Calculations on ferroelectric LiNbO3 with PBEsol yield a ρ of 4.673 g cm⁻³, a mean nearest-neighbour distance of 1.917 Å, a length of lattice vector a of 5.133 Å, a unit-cell parameter c of 13.81 Å and an average distance from Nb to its 6 nearest neighbors of 1.997 Å. Experimentally, it has a density of 4700 kg/m³ (single crystal, trigonal 3m) and a = 5.149, c = 13.862 Å (ferroelectric rhombohedral, hexagonal setting, X-ray powder diffraction). Calculations on Ge3Sn3P6N2 (#174) with PBE yield a ρ of 3.987 g cm⁻³, a mean nearest-neighbour distance of 2.156 Å, a length of lattice vector a of 9.946 Å, a unit-cell parameter c of 3.830 Å, an average distance from N to its 3 nearest neighbors of 1.985 Å and an average distance from P to its 3 nearest neighbors of 2.460 Å.